Simulation summary

Bi₂K₄Zn [C222₁, No. 20] / r²SCAN / unit cell dimension a: 6.281 Å / unit cell dimension b: 10.56 Å / lattice parameter c: 17.33 Å; vs expt.: a = 6.176, b = 10.596, c = 17.466 Å (293 K, diffraction, on the paper's own axes)
Al₉Cu₂Ir [P4/mmm, No. 123], neutral vacant Al site (VAl) (site 3 of 4), simulation box of 48 atoms / r²SCAN / near-Fermi-level density of states (DOS, window half-width ≈ 0.4 eV): 0.330 states/eV per atom
Se₈VZr₃ [R-3m, No. 166], free-standing 2D crystal, thickness 1 layer / vdW-DF / net spin moment: 0.10 Bohr magnetons per atom
GaHRbSb [P3m1, No. 156] / r²SCAN / volume: 26.4 Å3/atom
PtS2, neutral Pt-on-S antisite in a sheet, 36-atom cell, S-rich / revTPSS (remark: doubtful: it includes the strain energy of another functional's geometry) / formation energy E_f: 3.20 eV
AlB2-type vanadium diboride [P6/mmm, No. 191], Ga dopant on a B site (Ga_B), 1 in every 16 substituted / LDA (remark: doubtful: it includes the strain energy of another functional's geometry) / substitutional energy: 4.20 eV
FeIn₂Ti₆ [P-62m, No. 189], Hf dopant on a Ti site (HfTi) (13-fold site), 1 in every 18 substituted / HSE / near-Fermi-level density of states (DOS, window half-width ≈ 0.4 eV): 0.718 states/eV per atom
GaRhRuZr [F-43m, No. 216] / PET-OMat-S (machine-learned potential) / volume: 15.7 Å3/atom
Y2TeS [R3m], (11-20) surface, 5.9 Å film / r²SCAN+rVV10 / surface formation energy: 1.14 J/m²
Al₃Au₄ [I4/mmm, No. 139], (1 1 0) surface, thickness t = 12.2 Å / r²SCAN / average nearest-neighbor distance: 2.611 Å / separation of the film's two opposite outermost atomic planes: 10.06 Å / shortest nearest-neighbor distance: 2.540 Å
Al₃Ca₂Ga₄Zn [P-4m2, No. 115], neutral vacant Ca site (VCa), 30-atom simulation cell, with respect to the elemental phases / HSE (remark: doubtful: it includes the strain energy of another functional's geometry) / formation energy E_f: 2.50 eV
rock-salt gallium(II) telluride / HSE / near-Fermi-level density of states (DOS, window half-width ≈ 0.4 eV): 0.374 states/eV per atom
FeRu₂Ta [Fm-3m, No. 225], neutral vacant Ru site (VRu), simulation box of 32 atoms / GGA-PBEsol / spin polarization ratio near the Fermi energy: -17.17 % / net spin magnetic moment per cell: 34.7 μB / maximum site-projected spin moment: 3.208 μB
Au₅Ga₂Ge₂ [C2/m, No. 12] / GGA-PBEsol / near-Fermi-level density of states (DOS, window half-width ≈ 0.4 eV): 0.349 states/eV per atom
1T-NbTe2 [P-3m1], Pb substituting for Nb, 11.1% Pb / r²SCAN+D3(BJ) (remark: doubtful: the cells may differ in a second way, such as a distortion that only some of them made, so their differences needn't come from the stated change) / near-Fermi-level density of states (DOS, window half-width ≈ 0.4 eV): 0.481 states/eV per atom
AsO₈ScVY [I-4m2, No. 119] / HSE / volume: 12.5 Å3/atom
PdRu₃Si₃Zr₂ [Amm2, No. 38], neutral vacant Si site (VSi) (next to 1 Pd, 6 Ru and 2 Zr), simulation box of 36 atoms / r²SCAN / average outward displacement of the defect's nearest neighbors: -0.116 Å / greatest distance moved by any host atom: 0.457 Å
CuMoPt₂ [P4/mmm, No. 123], (1 1 0) surface, thickness t = 7.8 Å / r²SCAN+SOC / near-Fermi-level density of states (DOS, window half-width ≈ 0.2 eV): 0.761 states/eV per atom
samarium oxysulfide (Sm₂O₂S) [P-3m1, No. 164] / rMS-RPBEl / near-Fermi-level density of states (DOS, window half-width ≈ 0.4 eV): 1.181 states/eV per atom / spin polarization ratio near the Fermi energy: 100 % / maximum site-projected spin moment: 4.988 μB
Bi₂CaZn₂ [P-3m1, No. 164], (10-11) surface, thickness t = 3.5 Å / HSE / theoretical lowest direct bandgap: 1.228 eV
AgAu₇In₂Sb₂ [C2/m, No. 12], P dopant on a Sb site (PSb), 1 in every 4 substituted / PET-OMat-S (machine-learned potential) / substitutional energy: 0.95 eV
tetragonal perovskite BTO, Sr dopant on a Ba site (SrBa), 1 in every 8 substituted / HISS+SOC / theoretical maximum bandgap in the neighbourhood of the Fermi energy: 4.115 eV / theoretical E_LUMO − E_HOMO: 4.115 eV; vs expt.: undoped BaTiO3 (tetragonal, P4mm): band gap = 3.2 eV (approximate)
La₂SbSe [R-3m, No. 166], (11-20) surface, thickness t = 4.4 Å / vdW-DF-cx (remark: doubtful: it includes the strain energy of another functional's geometry) / surface formation energy: 1.04 J/m²
marcasite-type ruthenium dinitride, Br dopant on a N site (BrN), 1 in every 16 substituted / LDA (remark: doubtful: it includes the strain energy of another functional's geometry) / substitutional energy: 3.05 eV
monoclinic sodium aluminum fluoride, Pb dopant on an Al site (PbAl), 1 in every 4 substituted / GGA-PBEsol (remark: doubtful: two programs disagree under PBEsol) / substitutional energy: 7.50 eV
MgCd3Hg3S7 [Cm] / GGA-PBEsol / bulk modulus B0: 60 GPa
AlAuCu₂S₄ [I-42m, No. 121], neutral vacant Al site (VAl), 32-atom simulation cell, with respect to the elemental phases / r²SCAN+SOC / formation energy E_f: 4.65 eV
HK₂RbTe [P4/mmm, No. 123], Se dopant on a Te site (SeTe), 1 in every 8 substituted / r²SCAN / substitutional energy: 0.08 eV
La₄SSeTe₂ [P2/m, No. 10], Cl dopant on a Se site (ClSe), 1 in every 4 substituted / GGA-PBEsol (remark: doubtful: the average over energy may be far from the value at the Fermi level itself, and can even change the other way) / near-Fermi-level density of states (DOS, window half-width ≈ 0.4 eV): 0.567 states/eV per atom
BrCaI₂Rb [P2₁/m, No. 11], Se dopant on a Br site (SeBr), 1 in every 6 substituted / r²SCAN (remark: doubtful: the result may have an error that comes from the set-up or the analysis) / maximum site-projected spin moment: 0.678 μB
TaNb4Ga3 [I4/mcm], (101) surface, 9.1 Å film / r²SCAN / work function φ: 4.14 eV
Ca₂LaN₂ [R-3m, No. 166], (11-20) surface, thickness t = 7.4 Å / r²SCAN+SOC / surface formation energy: 0.85 J/m²